formula  symmetry  method  bulk modulus B_0 [GPa]  expt.
Nb4AlC3 MAX phase  -  r2SCAN+rVV10  230  -
GdVO4  I41/amd  PET-OMat, Reuss's bound at 300 K, on a structure that the potential relaxed and DFT didn't  114  bulk modulus 114.6 GPa (powder, ultrasonic measurements)